GGA-PBE run on GaAl2PAs2 (Cm), -1.5% biaxial strain in the (001) plane finished: reciprocal of the direction-averaged inverse hole effective mass = 0.224 m0, strain energy = 4.424 meV/atom, mean in-plane stress σ_∥ (positive = tensile) = -2.071 GPa
GGA-PBEsol run on cobalt antimony sulfide (P213, No. 198), under biaxial strain of -2.4% in the (001) plane, other dimensions fixed finished: effective mass of electrons = 4.67 m0
GGA-PBEsol run on LiNb2O5 (Cmmm) finished: formation energy per atom = -2.51 eV per atom
GGA-PBEsol run on Ca3Cu2O4Cl2 (I4/mmm, No. 139), -1% (001) biaxial strain finished: strain energy = 2.677 meV/atom, mean in-plane stress σ_∥ (positive = tensile) = -3.166 GPa
GLLB-SC run on beta-NaS (P63/mmc), +3% biaxial strain in the (0001) plane (remark: doubtful) finished: reciprocal of the direction-averaged inverse hole effective mass = 1.361 m0
SevenNet-l3i5 (machine-learned potential) run on Cd4TeO7 (F-43m, No. 216) (remark: without LO-TO splitting) finished: highest optical phonon frequency at Γ = 624 cm⁻¹
PBE+D3(BJ) run on ordered In0.5Ga0.5S (P-6m2, No. 187) finished: min. optical phonon freq. at Γ (imag. as negative) = 21.25 cm⁻¹
MACE-MPA-0+D3(BJ) (machine-learned potential) run on hafnium orthosilicate (F-43m, No. 216) finished: V/N = 23.3 Å^3/atom; vs experiment: HfSiO4 (I41/amd): volume = 10.73 Å³/atom (diffraction)
MACE-MPA-0 (machine-learned potential) run on WIrO4 (Pmmm) (remark: doubtful: it relaxed to a cell whose proportions differ from the given one's by over 8%) finished: arithmetic mean of the Voigt and Reuss shear moduli = 48.61 GPa, polycrystalline Young's modulus (Hill) = 135.4 GPa
DFT-LDA run on TeMoO6 (P4/mbm, No. 127), P = 10 GPa finished: theoretical E_g^dir = 0.600 eV
GGA-PBEsol run on Fe6CoPd (Amm2, No. 38), [100], [010] shear strain component = +0.75% finished: net spin moment = 2.24 μ_B/atom
PBEsol0 run on InB3P4 (P-43m, No. 215) finished: theoretical E_g^dir = 1.257 eV
MEAM (force field) run on Mn2FeNi (P4/mmm), +0.5% biaxial strain in the (100) plane finished: strain energy = 0.297 meV/atom, mean in-plane stress σ_∥ (positive = tensile) = 0.783 GPa
HSEsol run on 2H-copper indium oxide (P63/mmc, No. 194) finished: theoretical E_g^dir = 2.640 eV
PBE+U run on Gd2Fe5Si8 (P-3m1, No. 164) finished: a-axis length = 3.877 Å, c = 16.45 Å
HSE06@PBE run on zinc-blende ZnS (F-43m, No. 216), P = 4 GPa finished: theoretical E_gap = 3.42 eV; vs experiment: ZnS (β, zincblende, F-43m) at ambient pressure: band gap = 3.84 eV
r²SCAN run on CrVO4-type PVO4, -1.2% [100] uniaxial strain (remark: not the ground state) finished: net spin moment = 0.33 μ_B/atom
GGA-PBEsol run on YSc5N6 (P-3m1) finished: V/N = 11.7 Å^3/atom
SevenNet-0 (machine-learned potential) run on LiPd2Sn2 (P4/nmm) finished: formation energy per atom = -0.41 eV per atom
r²SCAN run on FeCoPdNi (Pmmm) finished: mean density of states in a window of roughly ±0.2 eV centred on E_F = 0.426 states/eV per atom, Fermi-surface average of v_F = 4.828 10⁵ m/s, spin polarization around the Fermi energy = -41.98 %, maximum local spin moment = 3.117 μB
GGA-PBE run on Sc2Ru3Ni3C2 (P-4m2) finished: formation energy per atom = -0.30 eV per atom
GGA-PBEsol run on Sr2HfTiO6 (Amm2, No. 38) finished: min. optical phonon freq. at Γ (imag. as negative) = 72.34 cm⁻¹
HSE06@PBE run on Al2BN3, sheet, +2% biaxial strain in its plane finished: theoretical E_gap = 4.25 eV
r²SCAN run on Ti2MoNbRu4 (Pmmm, No. 47), under biaxial strain of -3.6% in the (100) plane, other dimensions fixed finished: mean density of states in a window of roughly ±0.2 eV centred on E_F = 0.686 states/eV per atom, strain energy = 75.51 meV/atom, mean in-plane stress σ_∥ (positive = tensile) = -24.65 GPa